When NiTe2 (P-3m1) is measured, the work function is 4.5 eV (single crystal, (0001) face, 300 K, low-energy cutoff in two-photon photoemission). With DFT-PBE, we obtain for the (11-20) surface of 1T-NiTe2 in P-3m1 (3.9 Å film) a work function of 4.4 eV.